First-principles data

With r2SCAN meta-GGA, we obtain for a neutral B vacancy in Al2BAs3 in Imm2 (30-atom cell) an average outward relaxation of the first-neighbor shell around the defect of 0.059 Å and a largest displacement of a host atom of 0.236 Å.

Calculations on neutral antisite molybdenum on the vanadium sublattice in Ti2VMo5 in I4/mmm, no. 139 (32-atom supercell, elemental reference states) with DFT (PBEsol) yield a formation energy of -0.2 eV.

Calculations on the WCr4(110) surface in I4/m, no. 87 (4.6-Å-thick slab) with r2SCAN meta-GGA yield an average DOS within approximately ±0.2 eV of the Fermi level of 1.075 states/eV per atom.

Calculations on calcium substituting for magnesium in MgAlNO in Pca21, no. 29 (on 1 of 8 sublattice sites) with DD-RSH-CAM yield a theoretical largest E_g near the Fermi energy of 5.515 eV and a theoretical HOMO-LUMO energy gap ΔE_HL of 5.515 eV.

Calculations on the (100) surface of Fe3Pt2Ni in C2/m (6.4 Å film) with HSE06 hybrid DFT yield an average DOS within approximately ±0.2 eV of the Fermi level of 0.332 states/eV per atom, a spin polarization P close to the Fermi level of -33.31 % and a max. atomic spin moment m_s of 3.505 μ_B.

Calculations on carbon substituting for sulfur in InS in Pnnm, no. 58 (C doping level: 6.25%) with HSE06 hybrid DFT yield an a-axis lattice constant of 5.011 Å, a lattice constant b of 10.45 Å, a unit-cell edge length c of 3.932 Å, a ⟨d_NN⟩ (dopant site, 3-fold coordination) of 2.226 Å and a per-atom volume change ΔV/V_0 of 0.718 %.

With HSE06 hybrid DFT, we obtain for Sr2AgCu3P4 in P-4m2, no. 115 an average DOS within approximately ±0.4 eV of the Fermi level of 0.280 states/eV per atom.

Calculations on SrTeH6 in C2/m, no. 12 with DFT (PBEsol) (remark: doubtful) yield an a-axis lattice constant of 10.64 Å.

Calculations on neutral antisite ruthenium on the bismuth sublattice in Sc6RuBi2 in P-62m, no. 189 (27-atom supercell, elemental reference states) with r2SCAN+SOC (remark: doubtful: it includes the strain energy of another functional's geometry) yield a formation energy of 1.2 eV.

Calculations on the Pd5Ni(10-10) surface in R32, no. 155 (8.1-Å-thick slab) with MACE-MPA-0 (machine-learned potential) yield a surface energy of 1.6 J m-2.

With PET-MAD-S 1.6 (machine-learned potential), we obtain for the ScAuIn(10-10) surface in P63/mmc, no. 194 (16.5-Å-thick slab) a surface energy of 1.4 J m-2.

Calculations on zirconium substituting for vanadium in Nb2VMo in F-43m, no. 216 (on 1 of 8 sublattice sites) with vdW-DF3-opt2 yield a substitution energy E_sub of 0.4 eV.

Calculations on palladium substituting for platinum in BaPtSnGe2 in I4mm, no. 107 (on 1 of 5 sublattice sites) with DFT-LDA yield an average DOS within approximately ±0.4 eV of the Fermi level of 0.370 states/eV per atom.

Calculations on TiSe3 in P21/m, no. 11 with HSE06+D3 yield a V/N of 22 Å^3/atom.

With HSE06 hybrid DFT, we obtain for the (100) surface of IrPt4Pd3 in I4/mmm (7.8 Å film) a theoretical E_g of 0.0 eV.

Calculations on Au substituting for Se (site 2 of 2) in gamma-GaSe in R3m (1 in 14) with DFT-LDA yield a theoretical largest E_g near the Fermi energy of 0.467 eV and a theoretical HOMO-LUMO energy gap ΔE_HL of 0.000 eV. Experimentally, undoped GaSe (R3m) has a band gap of 2.0 eV.

Calculations on germanium substituting for silicon in tetragonal YSi2 (on 1 of 20 sublattice sites) with HISS yield an average DOS within approximately ±0.4 eV of the Fermi level of 0.334 states/eV per atom.

Calculations on silver substituting for indium in In2Si2O7 in C2/m, no. 12 (on 1 of 6 sublattice sites) with r2SCAN meta-GGA yield a substitution energy E_sub of 5.9 eV.

With r2SCAN+rVV10, we obtain for carbon substituting for nitrogen in LiCa2NSe in P4/mmm, no. 123 (on 1 of 8 sublattice sites) (remark: doubtful: it includes the strain energy of another functional's geometry) a substitution energy E_sub of 4.1 eV.

Calculations on iodine substituting for bromine (next to 2 Lu) in a sheet of LuScS2Br2 (on 1 of 12 sublattice sites) with HSE06 hybrid DFT (remark: doubtful) yield an ionization potential (IP) of 7.4 eV.

Calculations on the HfTi2C(100) surface in Cmmm, no. 65 (4.6-Å-thick slab) with DFT-LDA yield a vacuum work function of 4.2 eV.

With r2SCAN+D3(BJ), we obtain for Bi substituting for Se (site 7 of 7) in TaSn3SSe7 in Pm (14.3% Bi) an a-axis lattice constant of 6.372 Å, a lattice constant b of 3.695 Å, a unit-cell edge length c of 13.73 Å, a ⟨d_NN⟩ (dopant site, 3-fold coordination) of 3.065 Å and a per-atom volume change ΔV/V_0 of 5.459 %.

With rev-vdW-DF2, we obtain for the (100) surface of TeSe5 in C2 (21.1 Å film) a CBM depth below vacuum of 5.2 eV.

With r2SCAN meta-GGA, we obtain for Hf2Ir in I4/mmm, no. 139 an average DOS within approximately ±0.2 eV of the Fermi level of 0.538 states/eV per atom and a Fermi velocity averaged over the Fermi surface of 4.407 10⁵ m/s.

With HSE06 hybrid DFT, we obtain for the neutral gallium vacancy in Nb4NiGa in P4/mcc, no. 124 (24 atoms/cell) an average DOS within approximately ±0.4 eV of the Fermi level of 0.710 states/eV per atom.

With DFT (PBEsol), we obtain for K2RuBr6 in C2/m, no. 12 a heat of formation of -1.1 eV/atom.

With r2SCAN meta-GGA, we obtain for the La4GeSb(001) surface in P21/m, no. 11 (8.6-Å-thick slab) a vacuum work function of 3.5 eV.

Calculations on CaMoO4 in P4/nbm, no. 125 with SCAN+rVV10 (remark: doubtful) yield a harmonic mean of the directional hole effective masses of 1.959 m0.

Calculations on a neutral O interstitial in ScNbCo4 in F-43m (24-atom cell, from the pure elements) with r2SCAN meta-GGA yield a formation energy of -1.9 eV.

With optB88-vdW, we obtain for the (101) surface of BaScAs in P4/nmm (15.9 Å film) an average DOS within approximately ±0.2 eV of the Fermi level of 1.098 states/eV per atom.

With optB88-vdW, we obtain for HfZr2TiN4 in P4mm (remark: doubtful: it includes the strain energy of another functional's geometry) a heat of formation of -2.0 eV/atom.

With DFT (PBEsol), we obtain for the neutral phosphorus vacancy (site 3 of 4) in Fe3CoP4 in Pm, no. 6 (32 atoms/cell) an average DOS within approximately ±0.4 eV of the Fermi level of 0.667 states/eV per atom, a spin polarization P close to the Fermi level of -27.38 %, a net spin magnetization integrated over the cell of 5.503 μ_B and a max. atomic spin moment m_s of 1.465 μ_B.